Simulation summary

luzonite Ga₀.₇₅Al₀.₂₅As (P-43m) / r2SCAN meta-GGA / formation energy -0.5 eV per atom
GaNi₂Mg₂ (110) (C2/c), no spin / r2SCAN meta-GGA / work function 3.6 eV
α-copper(II) iodate / r2SCAN+U / magnetic moment 0.0 μB per atom
BaBe2N2 (I4/mcm) / r2SCAN meta-GGA / Debye mean of the sound speeds 3.99 km/s / highest sound speed in any direction 8.53 km/s / lowest sound speed in any direction 2.96 km/s / acoustic impedance of a polycrystal 29.3 MRayl / least lattice thermal conductivity at 300 K by Cahill's model 1.15 W/(m K)
α-Sm2S3 (Pnma) / HSE06 hybrid DFT (remark: 4f levels left out) / computed band gap 1.5 eV; vs expt.: band gap 1.71 eV (orthorhombic)
Pb2Bi2Te5 (P-3m1) / G0W0@r2SCAN / narrowing of the bands at the Fermi level by G0W0 from r2SCAN -7 % / occupied bandwidth by G0W0 from r2SCAN 5.86 eV / quasiparticle weight Z at the Fermi level by G0W0 from r2SCAN 0.736
barium ditelluride (BaTe₂) (I4/mcm), (112) face / r2SCAN meta-GGA / surface energy 0.4 J/m²
tantalum disulfide (TaS₂) (P-6m2) / r2SCAN+rVV10 / volume 20 Å³ per atom; vs expt.: TaS2 (Fmm2): volume 35.06 Å³/atom (diffraction)
Ti6CO2 (P-31m) / isotropic Eliashberg theory in r2SCAN / superconducting temperature by isotropic Eliashberg theory in r2SCAN, with any correction for spin-orbit coupling 14.6 K
GaZn₂O₂N (Cmc2₁) / Boltzmann equation in r2SCAN / share of the lattice thermal conductivity that is tunnelling between modes at 300 K by the Boltzmann equation in r2SCAN 0.66 % / ratio of the best direction's lattice thermal conductivity to the worst's at 300 K by the Boltzmann equation in r2SCAN 1.21 / lattice thermal conductivity in its worst direction at 300 K by the Boltzmann equation in r2SCAN 33.13 W/(m K) / mean width of the phonons, as a share of their frequency, at 300 K by the Boltzmann equation in r2SCAN 1.01 % / mean lattice thermal conductivity at 300 K by the Boltzmann equation in r2SCAN 36.90 W/(m K) / mean lattice thermal conductivity in r2SCAN at 300 K in grains of 20 nm 6.76 W/(m K)
PtTeCl₂ (P-1) / r2SCAN+rVV10 / magnetic moment 0.0 μB per atom
La₂Si₃ (Imm2) / phonons alone in r2SCAN, at 300 K / mean free path of electrons at 300 K in r2SCAN, with any correction for spin-orbit coupling 5.9 nm / phonon-limited resistivity at 300 K 93.86 μΩ cm
Rb2As3 (Fmmm), (101) surface / r2SCAN meta-GGA / surface energy 0.2 J/m²
yttrium hexaboride (YB₆) (Pm-3m) / DFT (PBEsol) / bulk modulus 178 GPa; vs expt.: bulk modulus 165.9 GPa (cubic CaB6-type, 300 K, synchrotron X-ray diffraction in diamond anvil cell)
Be₂Ta₃ (P4/mbm) / the Boltzmann equation for a metal (on r2SCAN's electron-phonon coupling, with PBEsol's spin-orbit correction) / mean free path of electrons at 300 K in r2SCAN, with any correction for spin-orbit coupling 3.1 nm / phonon-limited resistivity at 300 K 33.47 μΩ cm / resistivity at 300 K of a square wire 8 nm wide in r2SCAN, with any correction for spin-orbit coupling 28.8 μΩ cm / Drude lifetime of the electrons at 300 K in r2SCAN, with any correction for spin-orbit coupling 7.0 fs / ratio of the highest to the lowest resistivity by direction in r2SCAN, with any correction for spin-orbit coupling 1.89 / phonon-limited resistivity at 300 K along the best direction in r2SCAN, with any correction for spin-orbit coupling 22.94 μΩ cm
Ir₂LaGe₂ (P4/nmm) / phonons alone in r2SCAN, at 300 K / mean free path of electrons at 300 K in r2SCAN 3.5 nm
SnCa₃F₂ (Cmcm) / r2SCAN meta-GGA / density 3.35 g/cm³ / energy above competing phases 8 meV/atom / cohesive energy 4.38 eV/atom
hexagonal FeInO3 (P63/mmc), (21-30) surface / r2SCAN+U / surface energy 1.4 J/m²
Cu₈Ni₄Ca (I4/mmm) / r2SCAN meta-GGA / density 8.02 g/cm³ / energy above competing phases 29 meV/atom / cohesive energy 4.01 eV/atom / states at Fermi level 0.51 per eV per atom
ZnErAsO (001) (P4/nmm) / r2SCAN+rVV10 / surface energy 1.0 J/m²
NbNaN₂ (R-3m) / r2SCAN meta-GGA / density 5.02 g/cm³ / energy above competing phases 12 meV/atom / cohesive energy 5.26 eV/atom
FeLiGe₂O₆ (C2/c) / r2SCAN+U / volume 11 Å³ per atom; vs expt.: FeLiGe2O6 (P21/c): volume 11.13 Å³/atom (diffraction)
Hg₃Te₂Se (Imm2) / r2SCAN meta-GGA / shear modulus 14 GPa / Young's modulus 37 GPa
LaCoNi4 (Cmmm), (131) surface / r2SCAN meta-GGA / work function 3.7 eV